formula	symmetry	system	experiment	theory	remark	result
CdHgZn₃Te₅	Cm	(010) surface plane, film thickness 6.6 Å	-	HSE06	-	mean distance to the nearest neighbour 2.656 Å; distance between the film's outermost nuclei 4.943 Å; shortest distance between two atoms 2.593 Å
BaCoSi₂	-	(100) slab, slab thickness of about 10 Å, indexed in the ordered cell, Ba atoms nearest the surface replaced with Ca	-	PBEsol	-	calculated band gap 0.0 eV
ErVO4	I41/a	(001) surface, 5.5 Å film	-	HISS	doubtful: it includes the strain energy of another functional's geometry	surface energy 0.6 J/m2
ScAu₅	P6̄2m	Cu replacing Au (CuAu) (next to 10 Au and 2 Sc), 1 out of 30	-	r²SCAN	-	lattice constant a 5.012 Å; lattice constant c 4.890 Å; mean distance from the doped site to its 12 nearest neighbours 2.877 Å; change in volume per atom -0.708 %
ScHf₃Al₈	P3m1	-	-	LDA	-	density of states within about 0.4 eV of the Fermi level 0.424 states/eV per atom
ordered Mg₂Si₀.₂₅Sn₀.₇₅	Pm3̄m	(111) surface plane, film thickness 7.7 Å	-	HISS	-	calculated smallest direct gap 1.029 eV
Li₂CeN₂	P3̄m1	S replacing N (SN), 1 out of 12	-	DD-r2SCANH	-	calculated widest gap near the Fermi level 1.614 eV; net spin moment of the cell 1 μB; largest spin moment on one atom 0.334 μB
Mn2Zn5	-	(001) film, about 10 Å thick ({11-23} on the underlying hexagonal axes), with Ni for the outermost Mn	-	r²SCAN	doubtful	work function 4.3 eV
Y₂Pd₂Au	P4/mbm	(100) surface plane, film thickness 11.1 Å	-	rMS-RPBEl	doubtful	density of states within about 0.2 eV of the Fermi level 0.574 states/eV per atom
rubidium metavanadate (RbVO₃)	Pbcm	(010) surface plane, film thickness 17.0 Å	bulk RbVO3 (Pbcm): band gap 3.1 eV (powder, 295 K, diffuse reflectance)	HSE06	-	calculated band gap 4.4 eV
Cd2SeTe	Cm	neutral Cd interstitial, 32-atom cell, from the pure elements	-	HSE06	doubtful: it includes the strain energy of another functional's geometry	formation energy 2.1 eV
Ge3Si	Pmm2	(010) surface, 6.5 Å film, hydrogen-capped	-	LDA	-	electron affinity 3.2 eV
melilite Sr₂CoGe₂O₇	-	Ga replacing Co (GaCo), 1 out of 4	-	DD-r2SCANH	doubtful: the moment doesn't fit the electron count, so bands are partly filled on this k-mesh	calculated widest gap near the Fermi level 3.491 eV; calculated gap between filled and empty levels 0.000 eV; net spin moment of the cell 8.25 μB; largest spin moment on one atom 2.633 μB
Mg₆CdZnO₈	Cmmm	neutral interstitial H atom (Hᵢ), 32-atom cell, chemical potentials of the pure elements	-	LDA	-	formation energy 2.1 eV
Ru₃Pt₄NiAl₄	Cm	neutral missing Al atom (VAl) (next to 4 Pt and 3 Ru), simulation box of 36 atoms	-	PBEsol	-	density of states within about 0.4 eV of the Fermi level 0.779 states/eV per atom
InBNP	Cm	-	-	r²SCAN	-	shortest distance between two atoms 1.434 Å